DFT results

compound & space group & case & theory & remark & result & experimental value \\
\hline
Fe₃YBa₂O₈ & P4/mmm & (100) plane strained biaxially by -1.5% & CHGNet 0.3.0 (machine-learned potential) & - & energy relative to the unstrained cell 2.562 meV/atom; mean in-plane stress, positive in tension -2.008 GPa & - \\
PbMgSe2 & Amm2 & - & HSE & - & calculated smallest direct gap 1.475 eV & - \\
SnPb₂O₄ & Pnma & - & r²SCAN & - & volume 18.4 Å³ per atom & - \\
PtSn₂ZrSe₈ & P2/m & under 3 GPa pressure & BEEF-vdW & - & calculated band gap 0.00 eV & - \\
Cu₂CaO₃ & Pmmn & (001) plane strained biaxially by +0.5% & r²SCAN & - & density of states within about 0.4 eV of the Fermi level 0.281 states/eV per atom; energy relative to the unstrained cell 0.396 meV/atom; mean in-plane stress, positive in tension 0.975 GPa & - \\
TiTa₂HfO₈ & P2/m & under 5 GPa pressure & r²SCAN & - & longest distance from Hf to its first shell of neighbours 2.073 Å; change in volume -2.124 % & - \\
epsilon-Ti₂N & - & - & GGA-PBEsol & - & density of states within about 0.2 eV of the Fermi level 0.483 states/eV per atom & - \\
Hf2CoIr2NiAl2 & P-4m2 & - & LDA & - & net magnetic moment 0.10 μB per atom & - \\
CoIr₂Zr & P4/mmm & (100) plane strained biaxially by -2.4% & LDA & doubtful: the average over energy may be far from the value at the Fermi level itself, and can even change the other way & density of states within about 0.2 eV of the Fermi level 0.920 states/eV per atom & - \\
monoclinic HfO₂ & - & - & LDA & doubtful & hole mass (harmonic mean over directions) 2.422 m_e & - \\
Ba2Y2Sn2O & I4/mmm & - & r²SCAN & - & density 5.485 g/cm³; mean distance to the nearest neighbour 2.861 Å; lattice constant a 4.839 Å; lattice constant c 18.25 Å; mean distance from the Sn site to its 4 nearest neighbours 3.252 Å & - \\
C₃H₉ClSi & P2₁/m & strained +3.6% in shear between [001] and [010] & M08-SO & - & calculated band gap 9.11 eV & - \\
ordered Sn₀.₂Ge₀.₈O & C2/m & - & GGA-PBEsol & - & density 5.779 g/cm³; mean distance to the nearest neighbour 1.962 Å; lattice constant a 12.27 Å; lattice constant b 3.038 Å; lattice constant c 8.498 Å; β of the conventional cell 117.4 ° & - \\
Mg₃Cd₃S₂Se₄ & P3m1 & - & r²SCAN & - & formation energy -1.14 eV per atom & - \\
Sn₄Co₂Pd & C2/m & - & r²SCAN & - & calculated band gap 0.00 eV & - \\
Mn₄Ti₆ZrHf & I4/mmm & under 20 GPa pressure & r²SCAN & doubtful: the average over energy may be far from the value at the Fermi level itself, and can even change the other way & density of states within about 0.4 eV of the Fermi level 1.011 states/eV per atom & - \\
CaMgS2 & Pmmn & - & MACE-MPA-0 (machine-learned potential) & without LO-TO splitting & highest zone-center phonon frequency 397 cm⁻¹ & - \\
CoFeV₂ & P4/mmm & - & rMS-RPBEl & - & calculated band gap 0.00 eV & - \\
Al₃Rh₄Mg & Cmmm & - & PET-MAD-S 1.6 (machine-learned potential) & - & volume 13.5 Å³ per atom & - \\
ordered SnSe₀.₅Te₀.₅ & Pmn2₁ & - & rev-vdW-DF2 & - & formation energy -0.37 eV per atom & - \\
PbZnSi₄N₂ & P-6m2 & - & r²SCAN+rVV10 & - & formation energy 0.17 eV per atom & - \\
GaNiSc & P-62m & +3% [1-100] uniaxial strain & vdW-DF2 & - & density of states within about 0.2 eV of the Fermi level 0.774 states/eV per atom & - \\
Ga₃N₂As & R32 & - & r²SCAN+rVV10 & - & elastic constant C33 19.07 GPa; elastic constant C44 0.77 GPa; Poisson's ratio (Hill average) 0.318 & - \\
UMn2 & Fd-3m & - & GGA-PBEsol & doubtful & lattice constant a 6.913 Å; density 13.99 g/cm³; mean distance to the nearest neighbour 2.585 Å & a = 7.163 Å (diffraction), density 12.57 g/cm³ (C15) \\